First-principles data

Experiment gives Bi2Se2Te (alloy, R-3m) a band gap of 0.25 eV (ARPES at 10-80 K).
Task: estimate the optB88-vdW result for skippenite (Bi$_2$Se$_2$Te) [R-3m].
Answer: theoretical band gap 0.79 eV